Computed values

1. SrO3 (No. 41): r2SCAN meta-GGA rigidity modulus 20 GPa, E 54 GPa
2. Sm7Mo7O30 (No. 2): r2SCAN+U (remark: 4f moments left out; the magnetic order is undecided) maximum on-site magnetic moment 1.81 Bohr magnetons, saturation magnetization 0.06 T, energetic preference for ferromagnetism over the lowest-lying alternative ordering 0.0 meV per magnetic atom
3. La2TaNbO2N4 (001) (No. 31): r2SCAN meta-GGA surface formation energy 1.5 J/m²
4. SrLa2O4 (No. 122): r2SCAN, of the electrons alone, at long wavelengths double refraction 0.021, refraction index 2.133
5. SnGe3O8 (No. 65), bands: hse06, direction: fastest, kelvin: 300, field: 300, length: 50: ensemble Monte Carlo (on r2SCAN's valleys corrected by HSE06) electron peak velocity v_peak 2.92 10⁷ cm/s, applied field needed to bring electrons to 90% of their highest drift velocity 310 kV/cm, electron drift velocity vd at E = 300 kV/cm 2.60 10⁷ cm/s, mean electron energy ⟨E⟩ (F = 300 kV/cm) 0.213 eV, mean electron velocity over the first 50 nm of travel (E = 300 kV/cm) 2.45 10⁷ cm/s, electron mobility parallel to the electric field (Monte Carlo) 420 cm2/V·s
6. TmZr2Pt2AgSn3 (No. 156), carriers: holes: PBEsol, with HSE06's band energies acoustic scattering fraction of the p-type resistivity ρac/ρ (nearest 5%) 15 %, hole density-of-states effective mass (HSE06 bands) 1.48 m₀
7. LiGaGe2Si5As2 (No. 156): HSE06 hybrid DFT computed band gap 0.2 eV
8. Ru2TaAl (No. 225), temperature: 300: Boltzmann equation in PET-MAD, on a structure that the potential relaxed and DFT didn't mean lattice thermal conductivity κL at 300 K (BTE, machine learning potential) 23.12 W/m-K, highest principal lattice thermal conductivity at 300 K from the Peierls–Boltzmann equation with a machine-learned force field 23.12 W/m-K, min. principal κL (300 K, BTE, MLIP) 23.12 W/m-K, ratio of largest to smallest principal lattice thermal conductivity at 300 K from the phonon Boltzmann equation with a machine-learnt potential 1.00, average isotopically pure lattice thermal conductivity at 300 K (BTE, machine-learning potential) 24.87 W/m-K, MLIP-BTE average phonon linewidth normalized by frequency at 300 K 0.40 %; vs measured: thermal conductivity 6.7 W/(m K) (polycrystal, 295 K, measured total)
9. monoclinic Bi4Ti3O12: Boltzmann equation in the hybrid HSE06 off-diagonal share of the lattice thermal conductivity at 300 K in an HSE06 BTE calculation 67.93 %, HSE06 Boltzmann-transport lattice thermal conductivity anisotropy (highest/lowest direction) at 300 K 1.55, LTC in the most thermally resistive direction at 300 K from the phonon Boltzmann equation at the HSE06 level 0.92 W/m-K, mean phonon Γ/ω (HSE06, 300 K) 7.6 %, HSE06-BTE ⟨κl⟩ at 300 K 1.26 W/m-K
10. Ti5Si3C (P63/mcm), (0001) surface: r2SCAN meta-GGA surface formation energy 2.2 J/m²
11. CaMgZn4N4 (01-11) (No. 164): r2SCAN meta-GGA surface formation energy 1.1 J/m²
12. ZrN (P63/mmc): r2SCAN+rVV10 width of the energy window where the principal components of Re ε differ in sign 0.27 eV, C* value in CIELAB colour space 10, CIE L* 64, a* (redness/greenness) 9, CIE b* 4, minimum plasma frequency over polarization directions 3.51 eV
13. CsVWO6 (No. 9): HSEsol formation energy -2.4 eV per atom
14. PdSiSe (010) (No. 29): r2SCAN meta-GGA ionization energy 5.7 eV
15. K3LiSi4 (No. 14), temperature: 300: Boltzmann equation in PET-MAD, on a structure that the potential relaxed and DFT didn't MLIP-BTE average phonon linewidth normalized by frequency at 300 K 8.60 %
16. pyrite-type NiS2 (Pa-3), (100) surface: r2SCAN meta-GGA surface formation energy 0.5 J/m²
17. Fe3Co4Si (No. 229): r2SCAN meta-GGA formation energy -0.3 eV per atom
18. Ti7SiO16 (R32): r2SCANh computed band gap 3.2 eV
19. Li2In3Ge3 (No. 185): DFT (PBEsol) rigidity modulus 20 GPa, E 52 GPa
20. rippite (KNbSi2O7): r2SCAN meta-GGA formation energy -2.9 eV per atom
21. CdGa4ON4 (No. 156), non-spin-polarized: r2SCAN meta-GGA formation energy -0.7 eV per atom
22. TiV4C (No. 139): DFT (PBEsol) formation energy -0.3 eV per atom
23. W3IrC2 (No. 187): r2SCAN meta-GGA bulk modulus 374 GPa
24. LuYN2 (No. 166): r2SCAN meta-GGA rigidity modulus 141 GPa, E 333 GPa
25. SnGeTeSe (No. 160): r2SCAN meta-GGA density ρ 5.49 g/cm3, crystal binding energy relative to isolated atoms 3.23 eV per atom
26. Zr4TiSnO12 (013) (No. 4): r2SCAN meta-GGA surface formation energy 1.2 J/m²
27. DyHS (No. 194): r2SCAN+rVV10 formation energy -1.8 eV per atom
28. SnGeTe2 (P63mc): r2SCAN meta-GGA formation energy -0.2 eV per atom
29. Pt5InAs (No. 123): r2SCAN meta-GGA cell volume per atom 16 A^3/atom
30. Mg2CdAs2 (No. 142): r2SCAN meta-GGA maximum directional lattice thermal conductivity at 300 K from the Boltzmann transport equation with r2SCAN 1.30 W/m-K
31. Ag3Cd3Ga11Te20 (No. 146): HSE06 hybrid DFT computed direct band gap 1.66 eV
32. PtVB5P6O26 (No. 30): r2SCAN meta-GGA magnetic moment per atom 0.0 Bohr magnetons per atom